Formula & Space group & Case & experimental value & Functional & Remark & Valence band maximum below the vacuum level [eV] \\
\hline
rutile TiO$_{2}$ & P4$_{2}$/mnm & (001) surface plane, 5.9 Å film & ionisation energy = 7.36 eV (single crystal, (001) face, photoelectron spectroscopy) & GGA-PBEsol & - & 6.85 \\
Bi1 Sb1 Sn1 Te4 & - & V$_\text{Te}$[0] (next to 3 Sb and 3 Sn) in a sheet, 28-atom cell & - & PBE+D3(BJ) & - & 4.31 \\
Al1 As1 Ga1 Sb1 & R3m & (11$\bar{2}$0) surface plane, 6.3 Å film & - & HSE06 hybrid DFT & - & 5.31 \\
P1 Si1 & - & two-dimensional structure & - & GGA-PBEsol & - & 5.75 \\
Sb2 Se3 & Pnma & two-dimensional structure, 2 layers & Sb2 Se3 (orthorhombic, Pbnm setting, Pnma): ionisation energy = 5.13 eV ((100) face, XPS valence band edge and secondary electron cut-off) & DFT-LDA & - & 5.11 \\
Al1 N4 Sc3 & R$\bar{3}$m & (11$\bar{2}$0) surface plane, 4.7 Å film & - & HSE06 hybrid DFT & - & 3.78 \\
In2 S1 Se1 & P$\bar{3}$m1 & two-dimensional structure, 3 layers & - & PBE+D3(BJ) & doubtful & 5.64 \\
Bi1 Cs1 F6 & R$\bar{3}$ & (11$\bar{2}$0) surface plane, 4.0 Å film & - & GGA-PBE & - & 9.41 \\
O1 Zn1 & - & (10$\bar{1}$0) surface plane, 5.6 Å film & ionisation energy = 7.82 eV ((10-10) face) & PBE+U & - & 6.26 \\
As2 O3 & Fdd2 & two-dimensional structure, 3 layers & - & r²SCAN+D3(BJ) & - & 6.21 \\
Al3 As1 N1 P1 & P3m1 & (11$\bar{2}$0) surface plane, 5.5 Å film & - & GGA-PBEsol & - & 5.24 \\
β-cristobalite SiO$_{2}$ & I$\bar{4}$2d & (110) surface plane, 10.7 Å film & SiO2 (amorphous): ionisation energy = 9.4 eV & PBE+D4 & - & 8.38 \\
Al2 S1 Se1 & Pmn2$_{1}$ & (100) surface plane, 11.2 Å film & - & GGA-PBE & - & 5.28 \\
Ga2 In1 S1 Se2 & Cm & two-dimensional structure, 2 layers & - & r²SCAN+rVV10 & doubtful & 5.88 \\
Bi1 Sb1 Se3 & R3m & two-dimensional structure, 2 layers & - & MS2 & doubtful & 5.39 \\
GeSb2STe3 & R3m & sheet, 1 layer & - & r²SCAN+rVV10 & doubtful & 5.37 \\
Pd1 S1 Se1 & P2$_{1}$2$_{1}$2$_{1}$ & (010) surface plane, 5.8 Å film & - & GGA-PBEsol & - & 5.39 \\
zinc-blende GaBi & F-43m & (110) surface, 4.5 Å film & - & r²SCAN+rVV10 & - & 4.55 \\
As1 S1 Se2 Tl3 & Cm & (010) surface plane, 14.4 Å film & - & MS2 & - & 4.72 \\
O4 Ti1 Zr1 & C2 & (100) surface plane, 4.9 Å film & - & GGA-PBE & - & 8.00 \\
Bi1 Sb3 Se2 Te4 & Pm & two-dimensional structure, 1 layer & - & PBE+D3(BJ) & doubtful & 4.94 \\
CdHgTe2 & P3m1 & (11-20) surface, 9.2 Å film & - & HSEsol & - & 5.77 \\
CdCl2-type CoCl2 & R-3m & sheet, 1 layer & - & rev-vdW-DF2 & - & 6.38 \\
Mg2Cd2HgTeSe4 & C2 & (100) surface, 9.7 Å film & - & r2SCAN meta-GGA & - & 6.09 \\